HMnO2 in Pnma by DFT-LDA (remark: doubtful: the cell's symmetry or starting geometry may have kept it from a lower structure) => average DOS within approximately ±0.4 eV of the Fermi level 0.376 states/eV per atom
monoclinic Sr₂ZrSnO₆ in C2/m, (001) in-plane biaxial strain of -0.75% by HSE06@PBE => calculated bandgap energy 5.7 eV
In3GaSe4 in P3m1, -1% uniaxial strain along [0001] by PBE0@PBE => calculated minimum direct band gap 1.548 eV
monoclinic H₄SnN₂F₂ in C2/m, +2.25% shear, axes [001] and [010] by HSE06@PBE => calculated bandgap energy 4.6 eV
monoclinic Cd₃SSeTe in Cc by PET-OMat-S (machine-learned potential) => heat of formation -0.6 eV atom⁻¹
monoclinic ordered Si₂.₅Ge₀.₅C₂ in Cm, ε_[100] = +1%, uniaxial by DFT (PBE) => average volume per atom 12 Å3/atom
tetragonal Cu₃Se₂ in P4̄2₁m, (001) in-plane biaxial strain of -1% by DFT (r2SCAN) => average volume per atom 17 Å3/atom [measured: unstrained Cu3Se2 (P-421m): volume 17.56 Å³/atom (diffraction)]
tetragonal LaOF in P4/nmm by DFT (PBEsol) => electron band mass 0.99 m0